## orthorhombic Ni₃AuCu₂Sn₂ in No. 38, ε_[001] = +1%, uniaxial
r2SCAN results
volume: 14.2 Å³/atom

## orthorhombic In₅AlAs₃Sb₃ in No. 38
MACE-MPA-0 (machine-learned potential) results
shear modulus (Hill average): 15.02 GPa
Young's modulus (Hill average): 40.52 GPa
Poisson's ratio (Hill average): 0.349
longitudinal speed of sound in a polycrystal: 3.201 km/s
transverse speed of sound in a polycrystal: 1.542 km/s
elastic Debye temperature: 174.0 K

## tetragonal ScNi₂B₂C in No. 139
PET-OMat-S (machine-learned potential) results
elastic constant C44: 47.88 GPa
highest zone-centre vibration of the computed cell: 1326 cm⁻¹
Poisson's ratio (Hill average): 0.334
longitudinal speed of sound in a polycrystal: 7.311 km/s
transverse speed of sound in a polycrystal: 3.650 km/s
elastic Debye temperature: 563.2 K

## tetragonal MnFe₂Pt₂Ni₅ in No. 123, ε_[100] = -1%, uniaxial
CHGNet 0.3.0 (machine-learned potential) results
volume: 12.2 Å³/atom

## monoclinic In₈Sn₃ in No. 12
PBEsol results
remark: doubtful: the k-mesh, or the interpolation on it, may be too coarse
density of states within about 0.4 eV of the Fermi level: 0.422 states/eV per atom

## orthorhombic V₂TiMoS₈ in No. 25
HSE06+D3(BJ) results
computed band gap: 0.00 eV

## cubic SrMoS₃ in No. 221, under 6 GPa
r2SCAN results
density of states within about 0.2 eV of the Fermi level: 0.458 states/eV per atom

## orthorhombic PbSnCdSe₃ in No. 44
SevenNet-0 (machine-learned potential) results
lowest optical phonon at the zone centre (negative if imaginary): -52.39 cm⁻¹

## orthorhombic La₂BiTe in No. 67
BEEF-vdW results
density of states within about 0.4 eV of the Fermi level: 0.715 states/eV per atom

## cubic CaSnF₆ in No. 225
r²SCAN-L results
computed band gap: 5.96 eV

## orthorhombic Fe₃Pt₄Al in No. 47
HSE06 results
density of states within about 0.2 eV of the Fermi level: 0.249 states/eV per atom
spin polarisation near the Fermi level: -21.11 %
largest spin moment on one atom: 3.540 μB

## tetragonal CaAgTeF in No. 129
PBEsol results
remark: without LO-TO splitting
top optical phonon: 266 cm-1

## rhombohedral CuGaTi₂O₆ in No. 146
PBEsol results
lowest optical phonon at the zone centre (negative if imaginary): 76.74 cm⁻¹

## hafnon (HfSiO₄), (001) biaxial strain, ε = -1%
r2SCAN results
volume: 10.5 Å³/atom
experimental value: unstrained HfSiO4 (I41/amd): volume 10.73 Å³/atom (diffraction)

## monoclinic C₆H₄ClNO in No. 4, under 0.5 GPa
HSE06+D3(BJ) results
computed smallest direct gap: 2.635 eV

## orthorhombic W₄Ru₂CoCu in No. 38, ε_[001] = -2%, uniaxial
MACE-MPA-0 (machine-learned potential) results
energy relative to the unstrained cell: 4.833 meV/atom
uniaxial stress, positive in tension: -5.446 GPa